DFT results

HSE06 gives orthorhombic ordered Mg0.25Zn0.75O (Pmn2_1, no. 31) a calculated Eg of 3.21 eV. As measured, Mg0.25Zn0.75O (alloy, wurtzite, P63mc) has a band gap of 3.8 eV (film, 300 K, optical absorption). HSE06 gives trigonal Mg2Ga2Te2S3 (P-3m1, no. 164) a calculated Eg of 2.05 eV. HSE06 predicts that rhombohedral CdAlSbSe (R3m, no. 160) has a calculated Eg of 1.26 eV. HSE06 predicts that tetragonal ordered Mg0.25Cd0.25Zn0.5Se (I-42m, no. 121) has a calculated Eg of 2.43 eV.